{"formula": "Ca2SnO4", "sg": "Pbam", "case": "Nb substituting for Sn, 1 in 4", "xc": "PBEsol+SOC", "remark": "doubtful: the moment doesn't fit the electron count, so bands are partly filled on this k-mesh", "total spin moment m_s of the cell [μ_B]": 0.789, "largest local spin magnetic moment μ_spin [μ_B]": 0.521, "largest orbital moment magnitude on any atom [μ_B]": 0.039}
{"formula": "β-Li3TaO4", "case": "Re_Ta, site fraction 1/4", "experiment": "undoped Li3TaO4 (C2/c): smallest direct gap = 4.85 eV (diffuse reflectance)", "xc": "GW (G0W0 from r2SCAN)", "remark": "doubtful", "calculated largest eigenvalue gap in the neighborhood of the Fermi level [eV]": 2.463}
{"formula": "trigonal Ti2CuAl", "sg": "No. 156", "case": "neutral Va_Al (next to 6 Al, 3 Cu and 3 Ti), 32 atoms/cell", "xc": "HISS", "density of states within about 0.4 eV of the Fermi energy [states/eV per atom]": 0.600}
{"formula": "triclinic Ti3Te5", "sg": "No. 2", "case": "neutral Va_Ti (site 3 of 4), tellurium-rich, 32 atoms/cell", "xc": "DFT-r2SCAN", "formation enthalpy [eV]": 0.16}